First-principles data

LiCuClBr in P3m1 by HSE06 → computed E$_g$^dir 3.200 eV
Zn$_2$HgSeTe$_2$ in P3m1 by HSEsol → computed E$_g$^dir 0.530 eV
MgCdSe2 in R3m by r2SCAN0 → computed E$_g$^dir 3.449 eV
BaSrTi$_2$O$_6$ in Pm by revTPSS → computed E$_g$^dir 2.445 eV; vs measured: BaSrTi2O6 (alloy, Pm-3m): smallest direct gap 3.96 eV (film, optical transmittance)
Ga4Cl7 in R-3m, at 6 GPa by mBJ → computed E$_g$^dir 3.481 eV
Sr$_2$TiSnO$_6$ in Pmm2, on the lattice of Ba2TiSnO6 by GW (G₀W₀@PBE) → computed E$_g$^dir 3.901 eV
ScInAlN$_3$ in P3m1, +2% biaxial strain in the (0001) plane, other dimensions held by GLLB-SC → computed E$_g$^dir 3.664 eV
ordered CdSe$_{0.75}$Te$_{0.25}$ in Pmm2, on the lattice of Hg4Se3Te by PBE0 → computed E$_g$^dir 1.716 eV
W3MoS7Se in P3m1, -1.5% uniaxial strain along [1-100] by HSE06@PBE → computed E$_g$^dir 2.100 eV
ZnPtF$_6$ in R-3 by GW (G₀W₀@PBE) → computed E$_g$^dir 5.125 eV
Sr$_2$HfZrO$_6$ in P4/m by PBE+U → computed E$_g$^dir 3.586 eV
Al2SeS, sheet by HSE06 → computed E$_g$^dir 3.515 eV
W2SSeTe2 in P3m1, at 0.5 GPa by HSE06@PBE → computed E$_g$^dir 1.514 eV
rock salt ScN by r2SCAN+SOC → computed E$_g$^dir 1.276 eV; vs measured: smallest direct gap 2.1 eV (rock-salt)
TiSiC2 in P3m1, -2.4% uniaxial strain along [11-20] by PBE0 → computed E$_g$^dir 2.096 eV
ferroelectric orthorhombic HfO$_2$ by HSE06@PBE → computed E$_g$^dir 6.482 eV; vs measured: HfO2 (monoclinic, P21/c): smallest direct gap 5.61 eV (powder, 300 K, diffuse reflectance)
BiSbTe$_3$ in R3m, -0.75% uniaxial strain along [11-20] by LDA (remark: doubtful: the gap is so narrow that the bands may be crossed or inverted) → computed E$_g$^dir 0.033 eV
InYAl4N6 in Cm by HSE06@PBE → computed E$_g$^dir 3.433 eV
Pb2Hg3SeTe4 in Imm2, +2.4% shear strain between [001] and [100] by HSE06 → computed E$_g$^dir 1.223 eV
In$_2$GaAlO$_6$ in Cm, -3% uniaxial strain along [010], other dimensions held by HSE06@PBE → computed E$_g$^dir 3.280 eV
K2PdC2 in P-3m1 by PBEsol → computed E$_g$^dir 1.350 eV; vs measured: smallest direct gap 2.55 eV (powder, diffuse reflectance)
ordered Cs$_{0.5}$Na$_{0.5}$F in R-3m by PBE0@PBE → computed E$_g$^dir 8.642 eV
In2GaAlN4 in P3m1, at 9 GPa by HSE06@PBE → computed E$_g$^dir 1.784 eV
ZrSi$_2$N$_4$ in Cc by GFN1-xTB (tight binding) → computed E$_g$^dir 1.616 eV
ordered Hf$_{0.25}$Zr$_{0.75}$O$_2$ in Amm2, -4.5% uniaxial strain along [001] by TPSS → computed E$_g$^dir 3.832 eV
MoSeTe in P-6m2, -1% biaxial strain in the (0001) plane by LDA → computed E$_g$^dir 0.714 eV
MgZnSSe in R3m by PBEsol → computed E$_g$^dir 0.951 eV
SrHfO$_3$ in P4/mbm, -4.5% biaxial strain in the (110) plane by GLLB-SC → computed E$_g$^dir 6.657 eV; vs measured: SrHfO3 (Pnma): band gap 6.1 eV (film, spectroscopic ellipsometry)
YSc$_2$In$_2$N$_5$ in R3m, -1.5% biaxial strain in the (0001) plane by WC → computed E$_g$^dir 1.543 eV
AlPS$_4$ in I222 by HSE06 → computed E$_g$^dir 3.818 eV
ordered Ge$_{1.5}$Si$_{1.5}$N$_4$ in Pm, -1% biaxial strain in the (001) plane by HSE06@PBE → computed E$_g$^dir 4.602 eV
Sr$_2$PbTiO$_6$ in Fm-3m by LDA → computed E$_g$^dir 2.073 eV